Computed values

## C4Ti2V3 [No. 12], dilute solid solution of antimony
r²SCAN results
solution energy of Sb on the C site: 6.11 eV
ΔH_sol(Sb on C site) at saturation: 6.28 eV
volume change per Sb atom substituting for C: 20.3 Å^3

## Nb3S2 [No. 139]
optB86b-vdW results
atomic volume: 17.1 Å³ per atom

## pyrite-type GeN2 [No. 205]
r²SCAN+rVV10 results
incompressibility: 280 GPa
experiment: bulk modulus = 284 GPa

## CaF6Si [No. 225]
HSE06 results
calculated electronic band gap: 9.72 eV

## La4Bi3Te [I4/mmm]
r²SCAN+rVV10 results
incompressibility: 55 GPa

## In7La3Pd4 [No. 12], (001) face
r²SCAN+rVV10 results
γ_surf: 1.15 J/m^2

## RhAuSn2 [P-3m1], (01-11) surface
r²SCAN results
γ_surf: 1.05 J/m^2

## BSi2Ti6 [No. 189]
GGA-PBEsol results
magnetic moment: 0.00 μ_B/atom

## CdSb4Te7 [P-3m1]
the study of doping limits (r²SCAN+rVV10, against HSE06's band edges) results
n-type pinning energy below the CBM: 0.38 eV
p-type dopability limit above the valence band edge: 0.10 eV

## Mo4N3 [No. 44], (121) face
GGA-PBEsol results
γ_surf: 2.66 J/m^2

## GaOZr3 [No. 63], H_i defect
r²SCAN results
binding energy of a single interstitial H atom: 0.70 eV
V(host + one H atom) − V(host): 1.1 Å^3
Δμ_tot of the cell upon incorporation of a single H atom: 0.00 Bohr magnetons

## La2Ni2Zn [No. 71]
GGA-PBEsol results
E_form: -0.34 eV atom⁻¹

## CoPSc2 [No. 38]
r²SCAN results
density ρ: 4.46 g/cc
decomposition energy (negative if stable): 36 meV/atom
cohesive energy of the solid: 5.00 eV atom⁻¹
N(EF): 0.44 per eV per atom

## Ba2O5Zr2 [No. 123]
r²SCAN results
atomic volume: 16.3 Å³ per atom

## O9Ru2Sr4 [No. 150]
r²SCAN results
shear modulus G: 48 GPa
Young modulus: 123 GPa

## BeTe4Zn3 [No. 121]
r²SCAN+rVV10 results
atomic volume: 26.6 Å³ per atom

## Ca2Li3 [No. 166], (0001) face
r²SCAN results
remark: on (0001), next to Ca and Li
dissociative chemisorption energy of NH3 with fragments on neighbouring sites at the r²SCAN level: -2.12 eV

## Y2Ir2Al [Immm], (001) surface
LDA results
vacuum work function: 2.85 eV

## hydroxyl topaz (Al2H2O6Si) [No. 33]
r²SCAN results
E_form: -2.62 eV atom⁻¹

## Cs2Li2P2Se6 [No. 14]
r²SCAN results
density ρ: 3.74 g/cc
decomposition energy (negative if stable): -8 meV/atom
cohesive energy of the solid: 3.15 eV atom⁻¹

## MgN2Zr [No. 166]
r²SCAN results
atomic volume: 11.5 Å³ per atom

## Er5As4Se [Immm], (010) surface
r²SCAN+rVV10 results
vacuum work function: 3.42 eV

## GeLaZn3 [No. 63]
r²SCAN results
E_form: -0.53 eV atom⁻¹

## Ba16Se32SiTi7 [No. 8]
HSEsol results
atomic volume: 30.2 Å³ per atom

## BiCuTe2 [No. 156]
r²SCAN+rVV10 results
shear modulus G: 22 GPa
Young modulus: 59 GPa

## BSc3Tl [No. 221], (210) face
r²SCAN results
vacuum work function: 3.22 eV

## Mn5Al8 [I-43m]
r²SCAN results
maximum on-site magnetic moment: 3.21 Bohr magnetons
magnetisation μ0M: 0.00 T
spin polarization ratio at the Fermi energy (absolute value): 0.00 %
energy by which FM order is favored over the best competing order: -56 meV per magnetic atom

## Ca26MnO27 [No. 225]
r²SCAN0 results
E_form: -3.17 eV atom⁻¹

## CuIn2Sc [No. 63]
r²SCAN+rVV10 results
density ρ: 7.22 g/cc
decomposition energy (negative if stable): 60 meV/atom
cohesive energy of the solid: 3.75 eV atom⁻¹
N(EF): 0.44 per eV per atom

## stannite Cu2SiTe4Zn [No. 121]
HSE06 results
calculated minimum direct band gap: 1.15 eV
experiment: band gap = 1.47 eV (stannite, 300 K, direct)

## Cu8MgMn7O16 [P-1]
r²SCAN+U results
incompressibility: 132 GPa

## pyrochlore Mn2O7Tl2
r²SCAN results
atomic volume: 11.0 Å³ per atom